MACE-MPA-0 (machine-learned potential) gives Bi2SeO6 [Cmce, #64] a formation energy of -1.1 eV per atom.
HSE06 gives FeIrZn4 [C2/m, #12] an electronic DOS in a window of about ±0.4 eV centered on the Fermi energy of 0.168 states/eV per atom and a maximum atom-resolved spin moment of 3.346 Bohr magnetons.
MACE-MPA-0 (machine-learned potential) gives Ti5Ta4Cu [P4/mmm] a wavenumber of the lowest-lying optical phonon at the Brillouin zone centre (negative if imaginary) of 38.73 cm⁻¹.
r2SCAN gives Ti2MnPt2CuSn2 [P-4m2, #115] (remark: doubtful; without LO-TO splitting) a highest phonon wavenumber at q = 0 (without LO–TO splitting) of 257 cm⁻¹.
r2SCAN gives MoAs2 [Cmc2_1, #36] (+1% biaxial strain in the (001) plane) an average volume per atom of 17 Å³/atom. Experiment gives unstrained MoAs2 (C2) a volume of 16.77 Å³/atom (diffraction).
WC gives Ag2ZnSiSSe3 [Cm, #8] (+2.4% biaxial strain in the (001) plane) a computed energy gap of 0.8 eV.
LDA predicts that GaAlNBi [Pmn21] (on the lattice of GaAlNSb) has an electronic DOS in a window of about ±0.2 eV centered on the Fermi energy of 0.314 states/eV per atom.
PET-OMat-S (machine-learned potential) predicts that Ti3MoCo2 [P-3m1] has a C44 of 85.08 GPa, a Poisson's ratio (Voigt–Reuss–Hill average) of 0.315, a polycrystalline longitudinal sound velocity of 6.126 km/s, a polycrystalline transverse sound velocity of 3.187 km/s and a Debye temperature (elastic) of 441.2 K.